With HSE06, we obtain for K3NaNb4O12 (Im-3m, no. 229) a unit cell dimension a of 7.935 Å, a density ρ of 4.678 g/cc and an average nearest-neighbour interatomic distance of 2.148 Å. With PBEsol, we obtain for Mn3Fe3PtCo (P4mm) (remark: doubtful) a unit cell dimension a of 3.534 Å, a c-axis length of 7.088 Å, a density ρ of 11.00 g/cc, an average nearest-neighbour interatomic distance of 2.438 Å, a minimum first-shell distance around Fe of 2.438 Å and a maximum first-shell Fe–neighbour separation r_max of 2.592 Å. With PBEsol, we obtain for Fe5Pt4Ni (P4/mmm, no. 123) ([001] axis strained uniaxially by -1.5%) a unit cell dimension a of 2.671 Å, a c-axis length of 18.03 Å, a density ρ of 14.44 g/cc, an average nearest-neighbour interatomic distance of 2.594 Å, a minimum first-shell distance around Fe of 2.477 Å and a maximum first-shell Fe–neighbour separation r_max of 2.671 Å. When BiO2 (C2/c) is measured, a = 12.367, b = 5.118, c = 5.567 Å (powder diffraction, on the paper's own axes). Calculations on BiO2 (C2/c, no. 15) (ε_biax = -3% in the (100) plane) with HSE06 yield a unit cell dimension a of 12.57 Å, a lattice parameter b of 4.966 Å, a c-axis length of 5.506 Å, a density ρ of 9.719 g/cc, an average nearest-neighbour interatomic distance of 2.090 Å and a minimum first-shell distance around Bi of 2.072 Å. Calculations on KAuC2N2 (R-3m, no. 166) with HSE06 (remark: doubtful: two programs disagree under PBEsol) yield a unit cell dimension a of 4.331 Å, a c-axis length of 27.52 Å and an average distance from the Au site to its 2 nearest neighbors of 1.976 Å. Calculations on Au3Mg4 (I4/mmm, no. 139) (ε_biax = +1.2% in the (110) plane) with r2SCAN yield a unit cell dimension a of 3.545 Å, a c-axis length of 20.97 Å, a density ρ of 8.675 g/cc, an average nearest-neighbour interatomic distance of 2.774 Å, a minimum first-shell distance around Au of 2.701 Å and a maximum first-shell Au–neighbour separation r_max of 3.545 Å. In experiments on unstrained NbCo2 (MgCu2 type (C15), Fd-3m), a = 6.75 Å. Calculations on C15 NbCo2 ([111] axis strained uniaxially by -3.6%) with r2SCAN yield a unit cell dimension a of 6.637 Å, a density ρ of 9.592 g/cc, an average nearest-neighbour interatomic distance of 2.435 Å, a minimum first-shell distance around Co of 2.310 Å, a maximum first-shell Co–neighbour separation r_max of 2.382 Å and an average transverse strain of 1.009 %. Experimentally, C4H4GaI3N2 (P-1) has a = 7.149, b = 9.399, c = 9.517 Å (single crystal, 123 K, single-crystal X-ray diffraction, on the paper's own axes). With r²SCAN+D3(BJ), we obtain for C4H4GaI3N2 (P-1, no. 2) a unit cell dimension a of 7.194 Å, a lattice parameter b of 9.364 Å, a c-axis length of 9.433 Å, a density ρ of 3.231 g/cc, an average nearest-neighbour interatomic distance of 1.496 Å and a minimum first-shell distance around C of 1.082 Å. With r2SCAN, we obtain for LiGe2 (R-3m, no. 166) ([0001] axis strained uniaxially by +3%) a unit cell dimension a of 3.918 Å, a density ρ of 4.155 g/cc, an average nearest-neighbour interatomic distance of 2.578 Å and an average transverse strain of -0.113 %. When Ti3NiS6 (R-3) is measured, a = 5.88, c = 16.98 Å (diffraction). Calculations on Ti3NiS6 (R-3, no. 148) with r2SCAN yield a unit cell dimension a of 5.884 Å, a c-axis length of 16.93 Å, a density ρ of 3.874 g/cc, an average nearest-neighbour interatomic distance of 2.388 Å, a minimum first-shell distance around Ni of 2.376 Å and a maximum first-shell Ni–neighbour separation r_max of 2.376 Å. With HSE06, we obtain for SnGe2C3Si2 (P1, no. 1) (ε_biax = +2.4% in the (001) plane) a unit cell dimension a of 4.983 Å, a lattice parameter b of 4.993 Å, a c-axis length of 5.793 Å, a density ρ of 5.061 g/cc, an average nearest-neighbour interatomic distance of 2.020 Å and a minimum first-shell distance around Si of 1.917 Å. In experiments on SeO2 (P42/mbc), a = 8.35, c = 5.05 Å (tetragonal) and the density is 4.161 g/cm³ (selenolite, tetragonal, 299 K, X-ray diffraction). Calculations on SeO2 (P42/mbc, no. 135) with r²SCAN+D3(BJ) yield a unit cell dimension a of 8.289 Å, a c-axis length of 5.069 Å, a density ρ of 4.232 g/cc, an average nearest-neighbour interatomic distance of 1.695 Å, a minimum first-shell distance around Se of 1.639 Å and a maximum first-shell Se–neighbour separation r_max of 1.807 Å.